First-principles data

## MoZr₂HfN₄ (space group Cm, monoclinic)
r²SCAN results
cell length a: 12.58 angstrom
b-axis lattice constant: 3.090 angstrom
unit-cell edge length c: 5.327 angstrom
density: 9.050 g cm⁻³
mean NN distance: 2.241 angstrom
β angle of the conventional unit cell: 114.7 deg

## AlTi₃C (space group Pm-3m, cubic)
PBE results
theoretical energy band gap: 0.00 eV

## Ba2TaSnO6 (space group R-3m), 2 + 2 superlattice
MACE-MPA-0 (machine-learned potential) results
formation energy per atom: -2.71 eV per atom

## SnZrSe₄ (space group P3m1, trigonal)
PBE+D3(BJ) results
density: 5.784 g cm⁻³
mean NN distance: 2.701 angstrom
cell length a: 3.781 angstrom
unit-cell edge length c: 12.19 angstrom
average distance from Se to its 3 nearest neighbors: 2.702 angstrom

## NiCoFeMn (space group Pmmm, orthorhombic), (2,2) superlattice
PET-OMat-S (machine-learned potential) results
incompressibility: 152 GPa

## HfCeO₄ (space group P4/mmm, tetragonal), (1,1) superlattice
PBEsol results
remark: doubtful
harmonic average of the effective mass of holes over crystal directions: 1.335 m_e

## B4 zinc oxide
PBE results
average volume per atom: 12.4 Å³/atom
observed: volume 11.90 Å³/atom (293 K, diffraction)

## ordered Ta₀.₅Nb₀.₅As₀.₅P₀.₅ (space group Pmm2, orthorhombic), (4,4) superlattice
PBEsol results
average volume per atom: 16.3 Å³/atom